Computed values

Within PBEsol, ordered Ba0.5Ca0.5TiO3 (Amm2) is found to have a total (electronic + ionic) dielectric constant of 37.

YScAl2O6 (P-3m1) was studied in r2SCAN (remark: without LO-TO splitting), where its highest phonon wavenumber at q = 0 (without LO–TO splitting) equals 838 cm⁻¹.

fluorite-type NbH2 (Fm-3m) was studied in PET-OMat-S (machine-learned potential), where its largest normal-mode wavenumber at the simulation cell's Brillouin-zone center equals 1317 cm⁻¹.

Within PBEsol, Hf2GeO6 (Immm) (remark: without LO-TO splitting) is found to have a highest phonon wavenumber at q = 0 (without LO–TO splitting) of 667 cm⁻¹.

ordered Ba0.5Sr0.5TiO3 (Fm-3m) was studied in PBEsol, where its cell parameter a equals 7.876 Å, its density equals 5.665 g/cm³, its mean nearest-neighbour distance equals 2.132 Å, its shortest center-to-vertex distance in the Ba coordination polyhedron equals 2.785 Å and its longest Ba bond length in the first coordination shell equals 2.785 Å.

Within PBE, W2Mo (P-3m1) ((0001) biaxial strain, ε = -1.5%) is found to have a lowest zone-centre optic mode frequency (negative when imaginary) of 165.7 cm⁻¹.

ordered Sn0.5Si0.5O2 (F-43m) was studied in MACE-MPA-0 (machine-learned potential), where its bulk modulus equals 101 GPa.

gold(I) sulfide (Au2S) (Pn-3m) (P = 3 GPa) was studied in HSE06, where its theoretical E_gap equals 2.8 eV.

Mg5ZnSe6 (Cmmm) was studied in HSE06@PBE, where its theoretical minimum direct band gap equals 1.608 eV.

Within PET-OMat-S (machine-learned potential), Bi2RuFeO6 (Pmm2) (remark: doubtful: it relaxed to a cell whose proportions differ from the given one's by over 8%) is found to have an atomic volume of 15 A^3/atom.

VWN2 (Imm2) ((010) biaxial strain, ε = +2%) was studied in PBEsol, where its cell parameter a equals 2.858 Å, its b-axis length equals 5.423 Å, its lattice parameter c equals 4.929 Å, its density equals 11.42 g/cm³, its mean nearest-neighbour distance equals 2.121 Å and its shortest center-to-vertex distance in the N coordination polyhedron equals 2.118 Å.

Ta2Ti2CN3 (Cm) was studied in LDA, where its atomic volume equals 12 A^3/atom.

LaNi3Sn2 (P6/mmm) was studied in PET-OMat-S (machine-learned potential), where its lowest zone-centre optic mode frequency (negative when imaginary) equals -50.94 cm⁻¹.

HfNbC2 (R-3m) was studied in PBE, where its density equals 10.34 g/cm³, its mean nearest-neighbour distance equals 2.268 Å, its cell parameter a equals 3.221 Å, its lattice parameter c equals 15.84 Å and its mean distance between the niobium site and the 6 closest atoms equals 2.254 Å.

Within HSE06@PBE, RbLaS2 (R-3m) ((10-10) biaxial strain, ε = +2.4%) is found to have a theoretical minimum direct band gap of 3.804 eV.

ordered Hf0.5Ti0.5O2 (Pc) ((010) biaxial strain, ε = -1.5%) was studied in PBEsol (remark: doubtful), where its hole conductivity effective mass (directional harmonic mean) equals 4.275 m_0.

tantala (Ta2O5) (Pmm2) was studied in AM05, where its theoretical E_gap equals 2.0 eV. Measurements on Ta2O5 (phase not stated) find a band gap of 4.0 eV.

InAu2Sb3 (P3m1) was studied in r2SCAN, where its near-Fermi-level density of states (DOS, window half-width ≈ 0.4 eV) equals 0.392 states/eV per atom.

Within rSCAN, Zr2TiS3Se3 (P3m1) (remark: doubtful: it includes the strain energy of another functional's geometry) is found to have a formation energy from the elements of -1.6 eV per atom.

Sc2LuAlO6 (R3) was studied in MACE-MPA-0 (machine-learned potential), where its atomic volume equals 12 A^3/atom.

quartz (silica) (P3221) ((11-20) biaxial strain, ε = -1.5%) was studied in non-SCC DFTB (tight binding), where its atomic volume equals 12 A^3/atom. In experiments on unstrained SiO2 (P3121), the volume is 12.56 Å³/atom (diffraction).

germanium disulfide (GeS2) (P63/mmc) was studied in PBE+D3(BJ), where its density equals 4.200 g/cm³, its mean nearest-neighbour distance equals 2.492 Å, its cell parameter a equals 3.411 Å, its lattice parameter c equals 10.73 Å and its minimum nearest-neighbour distance for Ge equals 2.492 Å. Experimentally, GeS2 (phase not stated) has a density of 2.94 g/cm³ (287 K).

HgZnSSe (P3m1) (+1% biaxial strain in the (11-20) plane) was studied in PBEsol, where its strain perpendicular to the (11-20) plane equals -1.067 %.

Within PBEsol, MAB phase Mo2AlB2 (Cmmm) is found to have a near-Fermi-level density of states (DOS, window half-width ≈ 0.2 eV) of 0.389 states/eV per atom, a Voigt–Reuss–Hill shear modulus of 144.1 GPa, a Young's modulus (Voigt–Reuss–Hill average) of 362.7 GPa, a Poisson's ratio (Hill) of 0.258, a longitudinal sound velocity vl (polycrystalline) of 7.781 km/s and a polycrystalline transverse sound velocity of 4.442 km/s.